Task: estimate the PBE result for wurtzite ZnTe.
Answer: lowest zone-center optical phonon frequency (negative if imaginary) 42.56 cm-1

Q: What does PBE give for CrMnIr2B2 in Amm2?
A: The heat of formation is -0.31 eV per atom.

Experiment gives Bi2STe2 (R-3m) a band gap of 0.22 eV (polycrystal, from the Seebeck coefficient against temperature).
Q: What does HSE06@PBE give for Bi₂STe₂ in Cm?
A: The computed energy gap is 0.50 eV.

Q: What does PBEsol+D3(BJ) give for 2H-AlN (+0.5% [0001] uniaxial strain)?
A: The average electron effective mass is 0.30 m0.

Task: estimate the MACE-MPA-0+D3(BJ) (machine-learned potential) result for BiSb₃Pb₄O₁₄ in R3̄m.
Answer: B_0 130 GPa

Task: estimate the LDA+U result for VNaPO₅ in C2/c (treated as non-magnetic) (remark: doubtful: it includes the strain energy of another functional's geometry).
Answer: ΔE with respect to the FM-initialized state 931.9 meV per V atom

As measured, BN (P63/mmc) at ambient pressure has a volume of 9.04 Å³/atom (diffraction).
Q: What does LDA give for hexagonal BN (at 1.5 GPa)?
A: The volume is 8.2 Å^3/atom.

Task: estimate the HSE06+SOC result for ScInN2 in R-3m (+2% biaxial strain in the (11-20) plane).
Answer: computed E_g^dir 3.376 eV

Task: estimate the optB88-vdW result for MoZrSe₃Te in P3m1.
Answer: volume 25.0 Å^3/atom

Q: What does r2SCAN give for Al₈Pd₄Th in I4/mmm?
A: The computed energy gap is 0.00 eV.

Task: estimate the r2SCAN result for BaReSbBi in I4/mmm (remark: doubtful: it includes the strain energy of another functional's geometry).
Answer: heat of formation -0.07 eV per atom

Task: estimate the LDA result for Mg₃CdS₃Te in P3m1 ((0001)-plane biaxial strain: +2%, cell clamped out of plane).
Answer: average electron effective mass 0.18 m0

When In2O3 (R-3c) is measured, the optical gap is 3.7 eV (corundum (α)).
Q: What does PBE0@PBE give for corundum-type In₂O₃ in R3̄c?
A: The computed energy gap is 3.41 eV.

Q: What does r2SCAN give for Mo₂HfSi₂ in I4/mmm?
A: The average DOS within approximately ±0.2 eV of the Fermi level is 0.900 states/eV per atom.

Q: What does PBE give for ordered CdS₀.₅Te₀.₅ in P4/mmm?
A: The heat of formation is -0.31 eV per atom.

Task: estimate the PBE result for ordered Sn₀.₃₇₅Si₀.₁₂₅Ge₀.₅ in P3m1 (+2% [0001] uniaxial strain).
Answer: volume 28.2 Å^3/atom

As measured, unstrained WN (P-6m2) has a volume of 10.23 Å³/atom (diffraction).
Task: estimate the r2SCAN result for hexagonal WN in P6̄m2 (+1.6% [11̄00] uniaxial strain).
Answer: volume 10.3 Å^3/atom

In experiments on Nb (Im-3m), the volume is 18.56 Å³/atom (diffraction).
Task: estimate the optB88-vdW result for Nb in Im3̄m.
Answer: volume 18.2 Å^3/atom

Q: What does r2SCAN+D4 give for BiSbTe4 in P-6m2?
A: The average DOS within approximately ±0.2 eV of the Fermi level is 0.665 states/eV per atom.

Task: estimate the PBEsol result for RuHfSr₂O₆ in C2/m (ε_biax = +4.5% in the (001) plane).
Answer: total magnetic moment per atom 0.20 μ_B/atom

Q: What does MACE-MPA-0 (machine-learned potential) give for Ti₂Zr₃Pb₅O₁₅ in R3m (ε_biax = +1.2% in the (0001) plane)?
A: The volume is 14.6 Å^3/atom.

Task: estimate the PET-MAD-S 1.6 (machine-learned potential) result for PdRh in R3̄m (ε_biax = +0.75% in the (0001) plane).
Answer: energy relative to the unstrained structure 2.038 meV/atom and average in-plane stress (σ_xx + σ_yy)/2 (tensile > 0) 2.992 GPa

Task: estimate the vdW-DF-cx result for Mo₂WN₃ in P3̄m1 ((0001)-plane biaxial strain: +1.6%, cell clamped out of plane).
Answer: average DOS within approximately ±0.4 eV of the Fermi level 0.478 states/eV per atom

Task: estimate the PBEsol result for Cd2Zn3SeTe4 in R3m (at 0.5 GPa).
Answer: volume 28.9 Å^3/atom